crystal	space group	case	measured	method	result
fluorite-type cobalt disilicide	-	-	C44 84 GPa (single crystal, 298 K, ultrasonic)	SCAN	elastic stiffness constant C44 81.14 GPa
In₄P₂AsSb	R3m	-	-	MACE-MPA-0 (machine-learned potential)	elastic stiffness constant C44 17.56 GPa; ν (Hill average) 0.330; empirically predicted hardness HV 3.098 GPa; longitudinal sound speed in the polycrystalline material 4.002 km s⁻¹; polycrystalline transverse sound velocity 2.018 km s⁻¹; Debye temperature from elastic wave velocities 217.8 K
wurtzite indium(III) nitride	P6₃mc	-	Vickers hardness 11.2 GPa, Debye temperature 660 K (wurtzite, calorimetric, calorimetry); InN (P63mc): C44 55 GPa (film, grazing-incidence inelastic x-ray scattering)	MACE-MPA-0+D3(BJ) (machine-learned potential)	elastic stiffness constant C44 48.44 GPa; ν (Hill average) 0.313; empirically predicted hardness HV 7.753 GPa; longitudinal sound speed in the polycrystalline material 5.284 km s⁻¹; polycrystalline transverse sound velocity 2.755 km s⁻¹; Debye temperature from elastic wave velocities 365.6 K
BaHgSe2	R-3m	-	-	SevenNet-l3i5 (machine-learned potential)	elastic stiffness constant C44 1.47 GPa
In3Al4P3As4	R3m	-	-	PET-OMAD-S+D3(BJ) (machine-learned potential)	elastic stiffness constant C44 28.45 GPa; ν (Hill average) 0.302; empirically predicted hardness HV 4.898 GPa; longitudinal sound speed in the polycrystalline material 5.150 km s⁻¹; polycrystalline transverse sound velocity 2.745 km s⁻¹; Debye temperature from elastic wave velocities 319.8 K
wurtzite GaSb	P63mc	-	GaSb (F-43m): Poisson's ratio 0.248 (isotropic average of measured elastic constants), Knoop hardness 4.41 GPa, longitudinal speed of sound 4.26 km/s (298 K), transverse speed of sound 2.52 km/s; GaSb (zincblende, F-43m): Debye temperature 266 K (300 K)	PET-MAD-S 1.6 (machine-learned potential)	elastic stiffness constant C44 26.66 GPa; ν (Hill average) 0.235; empirically predicted hardness HV 4.790 GPa; longitudinal sound speed in the polycrystalline material 4.082 km s⁻¹; polycrystalline transverse sound velocity 2.402 km s⁻¹; Debye temperature from elastic wave velocities 258.2 K
HfTiWN₃	P3m1	-	-	PET-OMAD-S (machine-learned potential)	elastic stiffness constant C44 181.5 GPa; ν (Hill average) 0.348; longitudinal sound speed in the polycrystalline material 5.861 km s⁻¹; polycrystalline transverse sound velocity 2.830 km s⁻¹; Debye temperature from elastic wave velocities 436.2 K
TiN	Fm-3m	on the lattice of HfN	unstrained TiN (B1, Fm-3m): Debye temperature 636 K (calorimetric, computed per mole of metal atoms only, low-temperature specific heat); unstrained TiN (cubic, Fm-3m): Poisson's ratio 0.19	DFT-PBE	elastic stiffness constant C44 127.8 GPa; ν (Hill average) 0.155; longitudinal sound speed in the polycrystalline material 7.275 km s⁻¹; polycrystalline transverse sound velocity 4.646 km s⁻¹; Debye temperature from elastic wave velocities 670.5 K
Heusler LiAg₂Sn	Fm-3m	-	-	DFT-PBE	elastic stiffness constant C44 39.09 GPa; ν (Hill average) 0.365
K₂TaNbO₆	P4/mmm	-	-	SevenNet-l3i5 (machine-learned potential)	elastic stiffness constant C44 82.77 GPa; ν (Hill average) 0.249; longitudinal sound speed in the polycrystalline material 7.588 km s⁻¹; polycrystalline transverse sound velocity 4.388 km s⁻¹; Debye temperature from elastic wave velocities 613.2 K
Pt	Fm-3m	-	C44 76.5 GPa (fcc), Poisson's ratio 0.39 (298 K), longitudinal speed of sound 3.96 km/s (298 K), transverse speed of sound 1730 m/s, or 1.73 km/s (293 K), Debye temperature 240 K (low-temperature value)	BLYP	elastic stiffness constant C44 41.61 GPa; ν (Hill average) 0.422; longitudinal sound speed in the polycrystalline material 3.488 km s⁻¹; polycrystalline transverse sound velocity 1.280 km s⁻¹; Debye temperature from elastic wave velocities 169.4 K
rock salt niobium monocarbide	Fm-3m	-	C44 150 GPa (rock salt, single crystal), Poisson's ratio 0.22 (experiment of Brown et al. 1966), Debye temperature 761 K (NaCl type, calorimetric)	DFT-PBE	elastic stiffness constant C44 175.5 GPa; ν (Hill average) 0.218; longitudinal sound speed in the polycrystalline material 8.668 km s⁻¹; polycrystalline transverse sound velocity 5.205 km s⁻¹; Debye temperature from elastic wave velocities 764.7 K
Na₄VO₄	I-4	-	-	PET-OMat-S (machine-learned potential)	elastic stiffness constant C44 23.49 GPa; ν (Hill average) 0.292; longitudinal sound speed in the polycrystalline material 5.138 km s⁻¹; polycrystalline transverse sound velocity 2.784 km s⁻¹; Debye temperature from elastic wave velocities 352.8 K
rhombohedral germanium monotelluride	-	-	-	PET-OMat-S (machine-learned potential)	elastic stiffness constant C44 23.71 GPa
AlBP₂	P-4m2	-	-	MACE-MPA-0 (machine-learned potential)	elastic stiffness constant C44 56.00 GPa; ν (Hill average) 0.277; empirically predicted hardness HV 6.314 GPa; longitudinal sound speed in the polycrystalline material 7.188 km s⁻¹; polycrystalline transverse sound velocity 3.990 km s⁻¹; Debye temperature from elastic wave velocities 527.7 K
Be₂PI	P3m1	same cell size and shape as Be₂AsI	-	PET-OMat-S+D3(BJ) (machine-learned potential)	elastic stiffness constant C44 5.60 GPa; ν (Hill average) 0.242; longitudinal sound speed in the polycrystalline material 3.756 km s⁻¹; polycrystalline transverse sound velocity 2.191 km s⁻¹; Debye temperature from elastic wave velocities 262.9 K